DFT results

Task: estimate the rSCAN result for HgSiSb2 (space group P4/mmm).
Answer: electronic density of states near the Fermi level (within about 0.2 eV) 0.400 states/eV per atom and avg. Fermi velocity vF 9.688 10⁵ m/s

Task: estimate the PBE0@PBE result for Na2S (space group P42/mnm).
Answer: theoretical energy gap 3.63 eV

Task: estimate the PBE+D3(BJ) result for InGaSe2 (space group P-6m2) (-1.6% biaxial strain in the (0001) plane).
Answer: cell volume per atom 26.3 Å³/atom

Task: estimate the PET-MAD-S 1.6 (machine-learned potential) result for Y2Sc3N5 (space group C2/m) (+0.75% biaxial strain in the (001) plane).
Answer: cell volume per atom 12.8 Å³/atom

Q: What does PBEsol give for AlB2 (space group P6/mmm) (+2.25% biaxial strain in the (10-10) plane, other dimensions held) (remark: doubtful)?
A: The electronic density of states near the Fermi level (within about 0.2 eV) is 0.130 states/eV per atom.

Task: estimate the GFN1-xTB (tight binding) result for ZrSi2N4 (space group Pm) (+2% uniaxial strain along [100]) (remark: doubtful: it relaxed to a cell whose proportions differ from the given one's by over 8%).
Answer: energy difference ΔE with respect to the unstrained lattice -9.314 meV atom⁻¹ and σ_uniaxial (tensile > 0) 1.683 GPa

Q: What does rev-vdW-DF2 give for TeSbBr (space group P-6m2)?
A: The cell volume per atom is 29.0 Å³/atom.

Q: What does PBE give for Sr2ZrRuO6 (space group C2/m) (-0.75% uniaxial strain along [100])?
A: The cell volume per atom is 13.3 Å³/atom.

When TiCu (P4/nmm) is measured, the volume is 14.22 Å³/atom (diffraction).
Task: estimate the r²SCAN+rVV10 result for gamma-TiCu.
Answer: cell volume per atom 14.0 Å³/atom

Q: What does PBE give for CeNi4Si (space group Cmmm) (-1.5% biaxial strain in the (001) plane) (remark: doubtful)?
A: The electronic density of states near the Fermi level (within about 0.2 eV) is 0.952 states/eV per atom.

Q: What does PBEsol give for RuCoNiSi6 (space group P3m1)?
A: The cell volume per atom is 13.5 Å³/atom.

In experiments on Ba2ZnMoO6 (Fm-3m), the highest zone-centre phonon is 785 cm⁻¹ (powder, Raman).
Task: estimate the PBEsol result for Ba2ZnMoO6 (space group Fm-3m) (remark: without LO-TO splitting).
Answer: highest-frequency Γ mode without LO–TO splitting 776 1/cm

In the lab, unstrained SrTiO3 (Pm-3m) shows a volume of 11.85 Å³/atom (diffraction).
Task: estimate the r2SCAN result for SrTiO3 (space group Amm2) (-0.8% uniaxial strain along [100]).
Answer: cell volume per atom 11.9 Å³/atom

Q: What does PBEsol give for Co5Pt2Cu (space group P3m1) (+1.5% biaxial strain in the (0001) plane, other dimensions held) (remark: doubtful)?
A: The energy difference ΔE with respect to the unstrained lattice is 9.471 meV atom⁻¹.

Q: What does SevenNet-l3i5 (machine-learned potential) give for Ga4P3N (space group P-43m)?
A: The hardness (Vickers, empirical estimate) is 4.778 GPa, the aggregate compressional wave velocity VP is 5.381 km/s, the polycrystalline transverse sound velocity is 2.677 km/s and the Debye temperature from elastic wave velocities is 340.4 K.

Task: estimate the PBEsol result for ZnCdIn4Se8 (space group C2) (+1% uniaxial strain along [001]).
Answer: cell volume per atom 27.5 Å³/atom

Q: What does LDA give for Mo3SnS8 (space group P-6m2)?
A: The electronic density of states near the Fermi level (within about 0.4 eV) is 0.086 states/eV per atom.

Task: estimate the HSE06@PBE result for MoSeTe (space group P-6m2).
Answer: theoretical direct gap Eg,dir 1.067 eV

Q: What does MACE-MPA-0 (machine-learned potential) give for LiAl (space group Fd-3m) (on the lattice of LiIn)?
A: The wavenumber of the lowest-lying optical phonon at the Brillouin zone centre (negative if imaginary) is 155.6 1/cm.

Task: estimate the MACE-MPA-0+D3(BJ) (machine-learned potential) result for monoclinic GaAlO3 (+1.2% biaxial strain in the (010) plane).
Answer: wavenumber of the lowest-lying optical phonon at the Brillouin zone centre (negative if imaginary) 121.3 1/cm

Task: estimate the PBE result for HfZr (space group P-6m2) (at 3 GPa).
Answer: cell volume per atom 22.3 Å³/atom

In the lab, V3Sn (P63/mmc) shows a = 5.694, c = 4.555 Å (diffraction).
Task: estimate the r2SCAN result for D019 V3Sn (space group P63/mmc).
Answer: unit cell dimension a 5.619 angstrom, cell length c 4.506 angstrom, density ρ 7.319 g/cm³ and mean nearest-neighbor separation 2.599 angstrom

Q: What does PBE give for Mg3Hg3As2P (space group P-6)?
A: The formation energy is -0.15 eV atom⁻¹.

Q: What does r2SCAN give for Sc3Co2Ge3 (space group Cmcm) (-1% biaxial strain in the (001) plane)?
A: The maximum first-shell Ge–neighbour separation r_max is 2.461 angstrom and the lattice strain perpendicular to the (001) planes is 0.851 %.

Task: estimate the PBEsol result for SrV2P4O14 (space group P-1) (+1.5% uniaxial strain along [010], other dimensions held).
Answer: magnetization M 0.19 Bohr magnetons per atom

Q: What does PBEsol+SOC give for a sheet of HfTaSe4 (+3% biaxial strain in its plane)?
A: The electron work function is 4.97 eV.

Task: estimate the PBEsol result for SrPbHfTiO6 (space group Pmmm) (+1.5% biaxial strain in the (001) plane).
Answer: maximum first-shell Ti–neighbour separation r_max 2.046 angstrom and lattice strain perpendicular to the (001) planes -1.080 %

Q: What does PBE+D3(BJ) give for beta-GaSe (space group P63/mmc) (at 1.5 GPa)?
A: The wavenumber of the lowest-lying optical phonon at the Brillouin zone centre (negative if imaginary) is 26.34 1/cm.

Task: estimate the optB88-vdW result for MgHgI4 (space group P-4m2) (+1.5% biaxial strain in the (001) plane).
Answer: theoretical energy gap 1.77 eV

Task: estimate the PET-MAD-S 1.6 (machine-learned potential) result for gamma-Ge3N4 (+0.75% biaxial strain in the (001) plane).
Answer: wavenumber of the lowest-lying optical phonon at the Brillouin zone centre (negative if imaginary) 145.7 1/cm

Task: estimate the PBE result for TiWRu2 (space group P4/mmm) (-3% biaxial strain in the (001) plane) (remark: doubtful).
Answer: energy difference ΔE with respect to the unstrained lattice 30.20 meV atom⁻¹

Q: What does r²SCAN+D3(BJ) give for InGaTe2 (space group R3m)?
A: The theoretical energy gap is 0.43 eV.